Computed values

MACE-MPA-0 (machine-learned potential) gives AgInOSe (I212121) an atomic volume of 22 Å³ per atom. DFT-r2SCAN predicts that GeZrO4 (R-3m) (on the lattice of HfZrO4) has a hole effective mass m_h* harmonically averaged over directions of 1.459 mₑ. DFT-PBE predicts that PtCu3Al (R3m) has a ρ_0λ along c of 14.44 10⁻¹⁶ Ω m². DFT-PBE predicts that LiSbSe2 (P3m1) (remark: doubtful) has a CBM effective mass of 0.10 mₑ. DFT-PBEsol predicts that AuBe5-type ZrNi5 has an E_form of -0.3 eV atom⁻¹. As measured, it has a formation enthalpy of -210 kJ/mol. MEAM (force field) predicts that MnFeCo2 (Imm2) (-1.2% biaxial strain in the (001) plane) has an energy relative to the unstrained structure of 3.764 meV per atom and an avg. in-plane stress (+ = tension) of -4.499 GPa. MACE-MPA-0 (machine-learned potential) predicts that CdSnMg2O4 (Imm2) has a lowest ω_opt(Γ) (< 0 if imaginary) of 47.75 cm⁻¹. r²SCAN+D3(BJ) predicts that Y2Bi2Se3Te3 (Cm) (-3% biaxial strain in the (100) plane) has a longest Te–neighbour distance in the first coordination sphere of 3.236 Å and an out-of-plane strain normal to (100) of 2.193 %. DFT-PBEsol gives TaPbSe2 (P-6m2) (-2% uniaxial strain along [11-20]) an a of 3.420 Å, a lattice parameter c of 9.364 Å, a density of 9.692 g/cm^3, a mean nearest-neighbor separation of 2.680 Å, a minimum distance from Pb to its nearest neighbors of 3.017 Å and a longest Pb–neighbour distance in the first coordination sphere of 3.017 Å. Measurements on unstrained TaPbSe2 (alpha phase, hexagonal, P-6m2) find a = 3.45, c = 9.35 Å (X-ray diffraction). rev-vdW-DF2 gives TaMoTe4 (P-6m2) a density of states N(E) averaged over approximately E_F ± 0.2 eV of 0.546 states/eV per atom. DFT-r2SCAN gives AlCu (P-1) a longest Al–neighbour distance in the first coordination sphere of 3.050 Å. DFT (LDA) predicts that MgZnSn2O6 (R3) has an atomic volume of 11 Å³ per atom.